## LiMgIrSn [F-43m]
r2SCAN+rVV10, from the optical spectrum results
Drude plasma frequency: 6.71 eV

## Au3Sn2 [R-3m]
G0W0 from r2SCAN results
inelastic lifetime τ of 2 eV electrons in the G0W0 approximation: 8.5 fs
inelastic mean free path (IMFP) of 2 eV electrons from G₀W₀: 11.4 nm
inelastic mean free path (IMFP) of 5 eV electrons from G₀W₀: 3.5 nm
hot-hole lifetime at 2 eV (G0W0): 13.2 fs
G0W0 hole inelastic mean free path at 2 eV: 13.5 nm

## Mn2FeO3 [C2/m]
r2SCAN+U results
largest atom-resolved magnetic moment: 4.22 Bohr magnetons
μ_0M: 0.00 T
lowest energy among non-FM spin configurations, referenced to FM: -69 meV per magnetic atom

## Ag2SiTe2Se [Cmc21]
HSEsol results
calculated electronic band gap: 1.13 eV

## Ta4RuC4 [I4/m]
r2SCAN results
net spin moment: 0.00 μB/atom

## Li2PdAg2 [P4/mmm]
rev-vdW-DF2 results
net spin moment: 0.00 μB/atom

## Co2AlRh3S8 [R3m], (01-12) surface
r2SCAN+rVV10 results
specific surface energy: 0.96 J/m2

## HfTi2N3 [Immm], (010) surface
r2SCAN results
work function: 2.53 eV

## Ca5Tm10H4O10F16 [P-3m1]
HSE06 results
remark: 4f levels left out
calculated electronic band gap: 5.00 eV

## Ba2GaNbN4 [Cmc2_1]
HSE06 results
calculated electronic band gap: 3.09 eV

## ordered Sb2Te0.5Se2.5 [P2_1/m]
r2SCAN+rVV10 results
K_0: 26 GPa

## Sc2TeSe2 [Immm], temperature: 300
HSE06 results
largest principal value of the lattice thermal conductivity tensor at 300 K (HSE06, phonon BTE): 6.80 W m-1 K-1
average lattice thermal conductivity without isotope scattering at 300 K from the Boltzmann transport equation using HSE06: 5.86 W m-1 K-1
4-phonon scattering normalised by total scattering for heat-transporting modes at 300 K (phonon Boltzmann equation, HSE06 hybrid DFT): 16.0 %
phonon mean free path at 50% cumulative lattice thermal conductivity at 300 K (BTE, HSE06): 28.3 nm
HSE06 lattice thermal conductivity in the a direction at 300 K from the phonon BTE: 6.80 W m-1 K-1
HSE06 phonon thermal conductivity in the b direction at 300 K from Boltzmann transport theory: 6.63 W m-1 K-1

## TiPt5Zn2 [P4/mmm]
r2SCAN results
formation energy: -0.77 eV/atom

## KTl2LaS3 [P2_1/m]
a fit to the RPA's screening (on r2SCAN's bands) results
screening wavenumber: 1.16 Å⁻¹

## ThAsH [P-6m2]
HSE06 results
calculated electronic band gap: 0.85 eV

## CaVO2 [R-3m]
r2SCAN results
K_0: 151 GPa

## CsCuPTe2Se [P2_1/c]
HSE06 results
HSE06 lattice thermal conductivity in the a direction at 300 K from the phonon BTE: 0.33 W m-1 K-1
HSE06 phonon thermal conductivity in the b direction at 300 K from Boltzmann transport theory: 0.13 W m-1 K-1
c-axis κ_l at T = 300 K obtained by solving the BTE at the HSE06 level: 0.12 W m-1 K-1
phonon mean free path at 50% cumulative lattice thermal conductivity at 300 K (BTE, HSE06): 2.3 nm
average lattice thermal conductivity without isotope scattering at 300 K from the Boltzmann transport equation using HSE06: 0.19 W m-1 K-1
4-phonon scattering normalised by total scattering for heat-transporting modes at 300 K (phonon Boltzmann equation, HSE06 hybrid DFT): 26.0 %

## (100)-oriented TaCu3Po4 surface [P-43m]
r2SCAN results
remark: may be polar
specific surface energy: 0.46 J/m2

## Ca3Y9Al18CrSiO48 [P1]
r2SCAN+U results
remark: the magnetic order is undecided
net spin moment: 0.01 μB/atom

## Ra2AuP [Fm-3m], temperature: 600, bands: hse06, carriers: electrons, doping: 19
AMSET without the carriers' screening of phonons (r2SCAN's bands fitted to HSE06's, with spin-orbit coupling) results
AMSET thermopower at n = 10¹⁹ cm⁻³ and T = 600 K: -335 μV K⁻¹
n-type PF_max at 600 K calculated with AMSET: 45.4 μW/(cm K²)
AMSET-calculated best-axis power factor (PF) at 600 K, maximized over electron concentration: 45.4 μW/(cm K²)
ratio of the maximum n-type power factor along the best axis to the worst-axis power factor at the same carrier concentration (AMSET, 600 K): 1.0
zT_max (n-type, 600 K, assumed κ_lat): 1.32

## Zn2BiSb3 [P4_1], temperature: 600, bands: hse06, carriers: electrons, doping: 19
strained cells' levels (r2SCAN, without spin-orbit coupling) results
electron deformation potential: 1.5 eV

## ZrNiGe [Pnma]
r2SCAN results
MFP below which phonons contribute 50% of κ_lat at 300 K (r²SCAN, BTE): 38.1 nm
Γ_4ph/Γ_total of heat-carrying phonons at 300 K (r2SCAN, BTE): 5.1 %
κ_L(isotopically pure)/κ_L(natural) − 1 (r2SCAN, 300 K): 5.8 %

## Ti3N2 [P-3m1]
r2SCAN results
ρ: 5.06 g/cc
decomposition energy ΔE_d (compound minus competing phases): 86 meV atom⁻¹
cohesive energy per atom: 6.32 eV/atom
D(E_F): 0.67 per eV per atom

## SrAg2GeS4 [I-42m]
HSE06 results
calculated electronic band gap: 1.36 eV
experiment: band gap = 1.73 eV (tetragonal Ag2BaGeS4 type, powder, diffuse reflectance)

## Ba2LaPN4 [P21/m]
HSE06 results
calculated electronic band gap: 2.02 eV

## ordered Sn0.3Ge0.5Si0.2O2 [Cmm2]
r2SCAN results
volume: 9.8 Å³ per atom

## (210)-oriented HgGaAlGeAs4 surface [P222]
r2SCAN results
specific surface energy: 0.64 J/m2

## Cu2ZnI4 [I-42m]
r2SCAN+rVV10 results
orientation-averaged dn/dp: 29.56 10⁻³ per GPa
maximum stress-optic coefficient: 48.8 per TPa
maximum M_2 (longitudinal acoustic mode): 51.10 10⁻¹⁵ s³/kg
highest value of the Brillouin figure n⁷p²/(ρv): 796.3 10⁻⁹ m² s/kg

## CdAs2 [I4122], temperature: 900, bands: hse06, carriers: electrons, doping: 19
perturbation theory (r2SCAN) results
high-frequency dielectric constant used as input to AMSET: 12.4

## CsInAs4 [C2], temperature: 600, bands: hse06, carriers: electrons, doping: 19
phonons at Γ and the response to a field (r2SCAN+rVV10) results
total (electronic + ionic) dielectric constant passed to AMSET: 10.6
effective polar optical phonon energy: 11 meV

## Na2HgGeS4 [I-42m]
r2SCAN results
vertical energy gap from the conduction band edge to the next band up: 2.00 eV
smallest separation ΔE_min to the next band for near-edge hole states: 0.44 eV
hole effective mass in the lightest direction: 1.11 m₀
magnitude of the exchange splitting of the valence band edge: 0.00 eV
splitting between the top two valence bands at the VBM: 0.53 eV

## ordered ScCd0.5Zn0.5 [Fm-3m]
r2SCAN results
K_0: 78 GPa